DFT results

tetragonal AgCuHgGeSe$_{4}$ (I$\bar{4}$) / HSE06+D3 / volume: 23.8 Å³/atom
Ni2Cu49Ge6 (Cm) / GGA-PBEsol / K$_{0}$: 160 GPa
Ni(NO3)2 (P21/c) / r2SCAN+U / volume: 10.6 Å³/atom [expt.: Ni(NO3)2 (Pa-3): volume = 10.85 Å³/atom (diffraction)]
monoclinic Zr$_{2}$Ta$_{2}$C$_{3}$(001) surface (C2/m) / r²SCAN / E$_{vac}$ − E$_{F}$: 3.90 eV
triclinic Ba$_{24}$Mo$_{7}$SeO$_{48}$ (P$\bar{1}$) / r2SCANh / net spin moment: 0.00 μB/atom
tetragonal Ge$_{5}$TeS$_{9}$ (P$\bar{4}$) / r²SCAN / volume: 25.5 Å³/atom
orthorhombic YNiGe$_{2}$ (Cmcm) / r²SCAN / shear modulus of elasticity: 45 GPa / modulus of elasticity: 119 GPa
orthorhombic CuGe$_{2}$N$_{3}$ (Cmc2$_{1}$) / r²SCAN / volume: 11.2 Å³/atom
KNbO3 (P4mm) / r²SCAN / calculated density: 4.60 g/cm3 / cohesive energy: 5.94 eV/atom [expt.: KNbO3 (Amm2): density = 4.59 g/cm³ (298 K)]
cubic CaDy$_{2}$O$_{4}$(100) surface (Fd$\bar{3}$m), against: CdTe / band alignment (HSE06, as a correction to r2SCAN+rVV10) (remark: 4f levels left out) / HSE06 conduction band offset relative to CdTe for the most stable surface: 3.88 eV / HSE06 hole injection barrier from CdTe at the lowest-energy surface: 0.21 eV / minimum band offset relative to CdTe (HSE06): 0.21 eV
Ba5P9 (Fdd2) / r2SCAN+rVV10 / formation enthalpy: -1.06 eV/atom
Zr6AuBi2 (P-62m), face: (0 0 1) / r2SCAN+rVV10 / relative area of the {0001} form in the equilibrium morphology: 2 %
tetragonal LaScSb (I4/mmm) / r²SCAN / largest atomic magnetic moment: 0.66 μ_B / spontaneous magnetization: 0.24 T / magnitude of the spin polarization at the Fermi level: 28 % / E(lowest non-FM order) − E(FM): 6.8 meV per magnetic atom
monoclinic TaReO$_{6}$ (P2$_{1}$), silver interstitial defect / r²SCAN (remark: may include the filling of a band) / E$_{bind}$ (single Ag interstitial): -0.06 eV
Zr2TaGa (Fm-3m) / r²SCAN / net spin moment: 0.18 μB/atom
monoclinic Al$_{2}$(CN$_{2}$)$_{3}$(13$\bar{1}$) surface (C2/m) / r²SCAN / IP: 6.14 eV
orthorhombic Ba$_{2}$Ga$_{2}$O$_{5}$ (Imma) / r²SCAN / net spin moment: 0.00 μB/atom
rhombohedral AuGaO$_{2}$ (R$\bar{3}$m) / HSE / calculated bandgap energy: 1.02 eV
monoclinic AlAsO$_{4}$ (aluminum orthoarsenate) (P2/c) / r2SCAN+rVV10 / K$_{0}$: 252 GPa [expt.: AlAsO4 (trigonal, P3121): bulk modulus = 36 GPa]
monoclinic Lu$_{3}$Ta$_{12}$NbO$_{36}$ (Pm) / r²SCAN / calculated band gap in the presence of spin-orbit coupling: 0.81 eV
tetragonal Zr$_{2}$Nb$_{2}$Si$_{4}$Sb$_{2}$SeS (P4mm) / r²SCAN / K$_{0}$: 130 GPa
triclinic LaAlBr$_{6}$ (P$\bar{1}$) / r²SCAN / volume: 39.1 Å³/atom
Mn2FeV3O8 (R3m) / BEEF-vdW / volume: 11.1 Å³/atom
Pd4In3Ge (R3) / GGA-PBEsol / K$_{0}$: 131 GPa
NbMo3Co4Si4 (C2) / r²SCAN / volume: 12.3 Å³/atom
triclinic NaTi$_{7}$V$_{7}$O$_{24}$(SO$_{4}$) (P1) / r2SCAN+U / net spin moment: 0.00 μB/atom
tetragonal TlAlAs$_{2}$ (I$\bar{4}$2d) / r²SCAN / calculated density: 6.01 g/cm3 / energy above the lowest-energy combination of other phases: 56 meV/atom / cohesive energy: 3.13 eV/atom
Pt5Hg2AlSi7 (R3m) / r²SCAN / volume: 17.2 Å³/atom
monoclinic Be$_{3}$GePN$_{5}$ (C2) / TASK / TASK-calculated energy separation between the lowest direct gap and the fundamental gap: 0.23 eV
cubic Sc$_{12}$AlSe$_{16}$ (I$\bar{4}$3m) / r²SCAN / formation enthalpy: -1.86 eV/atom
Sr3Ag5S6 (P31m) / r²SCAN / calculated density: 5.03 g/cm3 / energy above the lowest-energy combination of other phases: 58 meV/atom / cohesive energy: 3.74 eV/atom / DOS(E$_{F}$): 0.47 per eV per atom
hexagonal CaNi$_{4}$Ga$_{6}$(20$\bar{2}$1) surface (P$\bar{6}$m2), spin-paired calculation / r²SCAN / surface energy per unit area: 1.24 J/m2